compound & symmetry & functional & remark & atomic volume [Å³/atom] & observed \\
\hline
CeCuOS & P4/nmm & MACE-MPA-0 (machine-learned potential) & - & 16.4 & volume 16.06 Å³/atom (diffraction) \\
Ru₂YGe₂ & No. 139 & r2SCAN & - & 17.6 & volume 17.56 Å³/atom (diffraction) \\
NbRuNiAl & F-43m & r2SCAN & - & 14.0 & - \\
Sc4Li2AlGa3 & Amm2 & GAM & doubtful: it relaxed to a cell whose proportions differ from the given one's by over 8% & 19.3 & - \\